Computed values

MgHf2Au3 [P4/mmm], at 2.5 GPa
functional: DFT-PBEsol
volume: 18 Å³ per atom

WScN3 [P21/m]
functional: PET-OMAD-S (machine-learned potential)
volume: 14 Å³ per atom

AlTi2C [R3m]
functional: DFT-HSE06
volume: 14 Å³ per atom

AlInB2PAs3 [Cm]
functional: DFT-PBEsol
volume: 18 Å³ per atom

β-yttrium disilicate [C2/m], -1% biaxial strain parallel to (001)
functional: MACE-MPA-0 (machine-learned potential)
volume: 13 Å³ per atom
experiment: unstrained Y2Si2O7 (C2/m): volume 12.92 Å³/atom (280 K, diffraction)

Au2Nb5Hf [P-4m2]
functional: DFT-r2SCAN
volume: 18 Å³ per atom

CuPt2Mo [P4/mmm]
functional: HSE12s
volume: 14 Å³ per atom

Be6S5O [P31m], +1.6% biaxial strain parallel to (0001)
functional: r2SCAN+D3(BJ)
volume: 13 Å³ per atom

CuGaSe2 [P-4m2]
functional: DFT (LDA)
volume: 21 Å³ per atom
experiment: CuGaSe2 (I-42d): volume 21.76 Å³/atom (293 K, diffraction)

Al2GaTi3 [Cmmm]
functional: PET-OMAD-S (machine-learned potential)
volume: 16 Å³ per atom

Ti2Nb2Ru [R-3m]
functional: DFT-r2SCAN
volume: 16 Å³ per atom

tetragonal scheelite bismuth vanadate, +2% biaxial strain parallel to (001)
functional: MACE-MPA-0 (machine-learned potential)
volume: 13 Å³ per atom
experiment: unstrained BiVO4 (Pbcn): volume 13.51 Å³/atom (diffraction)

SnSSe [P63mc]
functional: DFT (LDA)
volume: 23 Å³ per atom

AlYLi2SeS3 [Pm]
functional: PET-OMat-S+D3(BJ) (machine-learned potential)
volume: 18 Å³ per atom

AlGa2Ir3 [P4/mmm]
functional: DFT-PBEsol
volume: 14 Å³ per atom

Zn2CdTe3 [Cc], -0.75% biaxial strain parallel to (001)
functional: DFT-r2SCAN
volume: 30 Å³ per atom

CdGe3C2 [P3m1], at 5 GPa
functional: WC
volume: 16 Å³ per atom

ZrSiC2 [P3m1], +1.2% biaxial strain parallel to (0001)
functional: DFT-r2SCAN
volume: 14 Å³ per atom

ordered Zn0.2Cd0.8Se [I-4]
functional: DFT-PBEsol
volume: 27 Å³ per atom

TaScCa2O6 [P4/mmm]
functional: SevenNet-0 (machine-learned potential)
volume: 13 Å³ per atom

ordered Cd0.5Zn0.5S0.75Se0.25 [P3m1]
functional: DFT-r2SCAN
volume: 23 Å³ per atom

Sn2TiS3Se3 [P3m1]
functional: HSE06+D3(BJ)
volume: 22 Å³ per atom

Hf2TaAu [P4/mmm]
functional: DFT-r2SCAN
volume: 20 Å³ per atom

cubic perovskite cesium cadmium chloride
functional: SCAN
volume: 29 Å³ per atom
experiment: volume 28.12 Å³/atom (diffraction)